Within DFT (r2SCAN), N_C in Mg2Sc6C [Fm-3m, no. 225] (1 in 4) is found to have a substitution energy E_sub of -2.14 eV.

A (111)-oriented surface of Fe3Sn [Pm-3m, no. 221] (6.5 Å film) was studied in DFT-LDA, where its electron work function equals 4.63 eV.

Within optB86b-vdW, a (0001)-oriented surface of Pd3Zn2Al2 [R-3m, no. 166] (13.6 Å film) is found to have an electron work function of 4.39 eV.

Within PET-OMat-S (machine-learned potential), a (11-20)-oriented surface of SrAuBi [P63mc, no. 186] (9.6 Å film) is found to have a γ_surf of 0.50 J/m².

A (100)-oriented surface of Ba2TaS2Se2 [I4/mmm, no. 139] (9.5 Å film) was studied in DFT (r2SCAN), where its electron work function equals 3.17 eV.

A (110) film of MoPtPd (about 11 Å thick (on the ordered crystal's own axes)) was studied in HSEsol, where its electron work function equals 5.29 eV.

As measured, undoped Ag2CdSiS4 (Pmn21) has a band gap of 2.56 eV (powder, diffuse reflectance). Pb_Ag in wurtz-stannite Ag2CdSiS4 (1 in 8) was studied in hybrid DFT (HSE06), where its calculated largest spacing between adjacent energy levels near the Fermi level equals 2.094 eV and its calculated energy of the lowest unoccupied state relative to the highest occupied state equals 0.000 eV.

Sc3Se [P1, no. 1] was studied in DFT (r2SCAN), where its density of states N(E) averaged over approximately EF ± 0.4 eV equals 1.092 states/eV per atom.